Calculated properties

| compound | symmetry | system | method | remark | result | expt. |
|---|---|---|---|---|---|---|
| tetragonal Sc8Si | I4/mmm | - | PBEsol | - | elastic constant C33 86.20 GPa; elastic constant C44 41.68 GPa; Poisson's ratio (Hill average) 0.293; longitudinal speed of sound in a polycrystal 5.628 km/s; transverse speed of sound in a polycrystal 3.043 km/s; elastic Debye temperature 362.4 K | - |
| tetragonal MgFePd6 | P4/mmm | under biaxial strain of +2% in the (001) plane, other dimensions fixed | PET-OMat-S (machine-learned potential) | - | energy relative to the unstrained cell 10.34 meV/atom; mean in-plane stress, positive in tension 5.261 GPa | - |
| cubic AlRuO3 | Pm-3m | - | BEEF-vdW | doubtful | density of states within about 0.2 eV of the Fermi level 0.814 states/eV per atom | - |
| trigonal Co4NiCu | P3m1 | - | PBEsol | - | net moment 1.17 μB/atom | - |
| orthorhombic LiVPO5 | - | - | PBEsol | - | net moment 0.12 μB/atom | - |
| LuWN3 | R3c | - | r²SCAN | - | mean electron mass 0.56 m_e | - |
| RuCo3NiAg3 | P1 | P1 order with 40% unlike pairs | PBEsol | - | lattice constant a 4.843 Å; lattice constant b 5.232 Å; lattice constant c 8.957 Å; density 10.38 g/cm³; mean distance to the nearest neighbour 2.473 Å | - |
| Pd6Co | C2/m | - | PBEsol | without LO-TO splitting | top optical phonon 223 cm-1 | - |
| SrB2PtO6 | R-3 | - | LDA | - | mean electron mass 2.53 m_e | - |
| tetragonal Mo2Co3Al | P4/mmm | - | RPA@r2SCAN | - | energy relative to the Cmmm structure -92.62 meV/atom | - |
| Co7Pd | P-6m2 | +1% biaxial strain in the (10-10) plane | r²SCAN | - | net moment 1.62 μB/atom | - |
| monoclinic BaTeCl6 | C2 | - | DD-r2SCANH | - | computed band gap 3.56 eV | - |
| orthorhombic Sn2Cd3S3Se2 | Imm2 | - | MACE-MPA-0 (machine-learned potential) | - | lowest optical phonon at the zone centre (negative if imaginary) -39.08 cm⁻¹ | - |
| tetragonal TiPd2 | I4/mmm | pressurized to 20 GPa | LDA | - | density of states within about 0.2 eV of the Fermi level 0.641 states/eV per atom; mean Fermi velocity 3.512 10⁵ m/s | - |
| rhombohedral Ta7Cu6 | R-3m | - | PET-MAD-S 1.6 (machine-learned potential) | - | bulk modulus 169 GPa | - |
| Cr3FeCo4 | I4/mmm | - | PBEsol | doubtful | lattice constant a 3.460 Å; lattice constant c 13.91 Å; density 8.927 g/cm³; mean distance to the nearest neighbour 2.442 Å | - |
| cubic Te | Pm-3m | - | PBEsol | - | volume 31.3 Å³/atom | Te (P3121): volume = 33.99 Å³/atom (diffraction) |
| tetragonal LaIr2Ga2 | P4/nmm | - | SCAN | doubtful: it includes the strain energy of another functional's geometry | energy of formation -0.86 eV/atom | - |
| rhombohedral CS14 | R-3m | pressurized to 3 GPa | r2SCAN+D3(BJ) | - | volume 21.8 Å³/atom | CS14 (R-3m) at ambient pressure: volume = 25.30 Å³/atom (diffraction) |
| Os2Al3Ga | C2 | - | PET-OMat-S (machine-learned potential) | - | shear modulus (Hill average) 100.0 GPa; Young's modulus (Hill average) 253.7 GPa; Poisson's ratio (Hill average) 0.268; longitudinal speed of sound in a polycrystal 5.535 km/s; transverse speed of sound in a polycrystal 3.116 km/s; elastic Debye temperature 425.6 K | - |
| rhombohedral InSCl | R3m | - | rev-vdW-DF2 | - | shear modulus (Hill average) 9.84 GPa; Young's modulus (Hill average) 25.99 GPa; elastic constant C11 61.35 GPa; elastic constant C12 19.74 GPa; elastic constant C13 10.95 GPa | - |
| tetragonal AgPt | P4/mmm | - | WC | - | energy of formation 0.05 eV/atom | - |
| VRuCoGa | P4mm | - | LDA | - | density of states within about 0.2 eV of the Fermi level 1.113 states/eV per atom; mean Fermi velocity 1.768 10⁵ m/s; largest spin moment on one atom 0.000 μB | - |
| rhombohedral Sc3Hf2N4 | R-3m | - | r²SCAN | - | density 7.826 g/cm³; mean distance to the nearest neighbour 2.240 Å; lattice constant a 3.198 Å; lattice constant c 39.38 Å; mean distance from the Hf site to its 6 nearest neighbours 2.253 Å | - |